Within DFT-LDA, cubic RbNiF3 (Pm-3m) is found to have a largest spin moment on one atom of 1.429 μB. Co1 Pd1 (P-6m2, hexagonal) was studied in rSCAN, where its density of states within about 0.2 eV of the Fermi level equals 0.886 states/eV per atom, its mean Fermi velocity equals 3.813 10⁵ m/s, its spin polarisation near the Fermi level equals -71.98 % and its largest spin moment on one atom equals 2.129 μB. When Co1 Pd1 (phase not stated) is measured, the ordered moment is 2 μB (for Co, neutron diffraction). Within MACE-MPA-0 (machine-learned potential), InB4Ge (Pmmm) is found to have an energy of formation of 0.53 eV per atom. Within revPBE+D3, CuBiAsCl (P3m1) (remark: doubtful: it includes the strain energy of another functional's geometry) is found to have an energy of formation of -0.17 eV per atom. Within GGA-PBEsol, Cu7 Mo6 (R-3m, rhombohedral) (under biaxial strain of +2% in the (0001) plane) is found to have a volume of 13.3 Å³ per atom. Ir1 Si2 Ti1 (P21/m, monoclinic) (under biaxial strain of +2% in the (001) plane) was studied in GGA-PBE, where its density of states within about 0.2 eV of the Fermi level equals 0.509 states/eV per atom. A sheet of GeBiInTe4 (+1.2% uniaxial strain along a shortest lattice vector) was studied in MS2 (remark: doubtful), where its electron affinity equals 5.07 eV. Th3Al2 (P4/mbm) was studied in r²SCAN, where its density of states within about 0.2 eV of the Fermi level equals 1.109 states/eV per atom. NiAs-type BaO (P63/mmc) (-0.5% biaxial strain in the (0001) plane) was studied in PBE+D3(BJ), where its volume equals 20.5 Å³ per atom. Within PW91, In1 Li1 (Pm-3m, cubic) is found to have a volume of 19.9 Å³ per atom. Experimentally, In1 Li1 (Fd-3m) has a volume of 19.53 Å³/atom (diffraction). Within GGA-PBEsol, Ag1 Co1 Cu1 (Imm2, orthorhombic) (pressurized to 3 GPa) is found to have a volume of 12.7 Å³ per atom. Within rev-vdW-DF2, Ge4 S1 Sn1 Te4 (R3m, rhombohedral) ((11-20) biaxial strain, ε∥ = +1.5%, ε⊥ = 0) is found to have an energy relative to the unstrained cell of 3.046 meV/atom and a mean in-plane stress, positive in tension of 1.240 GPa. CdI2-type hafnium diselenide (under biaxial strain of -0.5% in the (0001) plane) was studied in PBE+D3(BJ) (remark: without LO-TO splitting), where its top optical phonon equals 221 cm⁻¹. Within r²SCAN, Si4 Ti3 V1 (Pmmm, orthorhombic) (under biaxial strain of -0.5% in the (001) plane) is found to have a density of states within about 0.2 eV of the Fermi level of 0.577 states/eV per atom, an energy relative to the unstrained cell of 0.418 meV/atom and a mean in-plane stress, positive in tension of -1.044 GPa. Sn3GeO8 (Pmmm) was studied in GGA-PBEsol, where its calculated smallest direct gap equals 0.714 eV. Within SevenNet-0 (machine-learned potential), Mo1 N3 Ti1 V1 (P3m1, trigonal) (remark: without LO-TO splitting) is found to have a top optical phonon of 586 cm⁻¹.